Calculated properties

We ran DFT-r2SCAN on Sc2FeZn4Ge2 (I4/mmm) and found that its magnetization M is 0.24 μB per atom.

As measured, unstrained Si3N4 (P63/m) has a volume of 10.40 Å³/atom (295 K, diffraction). When beta-Si3N4 (P63/m) (-2.4% uniaxial strain along [0001]) is calculated with PET-OMat-S (machine-learned potential), the atomic volume is 10.5 A^3/atom.

When Zn4SSe3 (P3m1) is calculated with DFT-PBEsol, the heat of formation is -0.69 eV/atom.

We ran DFT-r2SCAN on HfZr5S6 (#189) and found that its mass density is 5.792 g/cc, its average nearest-neighbor distance is 2.502 Å, its unit cell dimension a is 6.328 Å, its length of lattice vector c is 6.838 Å and its mean S-site bond distance (CN = 5) is 2.571 Å.

When C6H2Br2N2O (#19) (at p = 2 GPa) is calculated with HSE12s, the calculated direct band gap is 2.599 eV and the harmonic mean of the directional hole effective masses is 4.483 m0.

We ran OFR2 on Cd3HgZn3S7 (#160) (remark: doubtful: it includes the strain energy of another functional's geometry) and found that its heat of formation is -0.70 eV/atom.

When selenium(VI) fluoride (SeF6) (#229) (at p = 6 GPa) is calculated with G0W0+BSE, the binding energy of the first direct exciton is 3.666 eV, the optical gap (lowest bright exciton) is 7.008 eV and the index of refraction n at a wavelength of 589 nm accounting for electron-hole attraction is 1.439.

When Hg4CdSe2Te3 (R3m) is calculated with GAM, the atomic volume is 36.5 A^3/atom.

When CH3F2NOS (#2) (at p = 0.5 GPa) is calculated with rVV10, the lowest zone-centre optic mode frequency (negative when imaginary) is 39.61 1/cm.

We ran DFT-HSE06 on FeAu5Ag2 (#139) and found that its density of electronic states g(E) within roughly 0.2 eV on either side of the Fermi level is 0.244 states/eV per atom, its spin polarization around the Fermi energy is -0.39 % and its maximum local spin moment is 3.616 μ_B.

We ran r2SCAN+rVV10 on Hf4InC2Bi (P-6m2) and found that its density of electronic states g(E) within roughly 0.2 eV on either side of the Fermi level is 0.282 states/eV per atom.

When K2In2S3Te (#5) is calculated with DFT-PBEsol, the static relative permittivity is 9.9.

We ran PET-OMAD-S (machine-learned potential) on V3Ga3Al2 (#47) (remark: without LO-TO splitting) and found that its highest optical phonon frequency at Γ is 344 1/cm.

When Ba2AuIn7 (P-4m2) is calculated with LAK (remark: doubtful), the density of electronic states g(E) within roughly 0.2 eV on either side of the Fermi level is 0.342 states/eV per atom.

When C10H4Cl5NO2S (#2) (-1% axial strain in the [001] direction) is calculated with HSE06+D3(BJ), the calculated electronic band gap is 3.28 eV.

When GdOH (#166) is calculated with MACE-MPA-0 (machine-learned potential), the K0 is 111 GPa.

In experiments on Ba2CoMoO6 (Fm-3m), the ordered moment is 2 μB (for Co, 4 K, neutron diffraction). When Ba2CoMoO6 (Fm-3m) is calculated with LDA+U, the maximum local spin moment is 2.702 μ_B.

When InPTe (#12) is calculated with rev-vdW-DF2, the heat of formation is -0.03 eV/atom.

When Co5Al7 (#38) is calculated with DFT-PBEsol, the atomic volume is 12.5 A^3/atom.

When MoPt2Te6 (#12) is calculated with MGGAC, the density of electronic states g(E) within roughly 0.2 eV on either side of the Fermi level is 0.240 states/eV per atom, the spin polarization around the Fermi energy is 27.56 % and the maximum local spin moment is 2.332 μ_B.

We ran DFT-PBEsol on D022 vanadium trialuminide (under +1.2% shear between [100] and [001]) and found that its reflectance at 589 nm is 54.29 %, its index of refraction at 589 nm is 5.062, its optical constant k at λ = 589 nm is 2.747, its index of refraction at 193 nm is 0.814 and its optical constant k at λ = 193 nm is 3.069.

We ran SCAN on Ni5Si (#189) (remark: doubtful: it includes the strain energy of another functional's geometry) and found that its heat of formation is -0.25 eV/atom.

We ran r2SCAN+D3(BJ) on Sr2SnIrO6 (#12) and found that its heat of formation is -2.15 eV/atom.

We ran HSE12s on Cu4AgSn (#5) and found that its atomic volume is 14.8 A^3/atom.